[rigid-ion Morse (force field)] cubic SrTiO3 (Pm-3m), +1.6% uniaxial strain along [111]: cell volume per atom = 12 Å³ per atom [lab value: unstrained SrTiO3 (Pm-3m): volume 11.91 Å³/atom (diffraction)]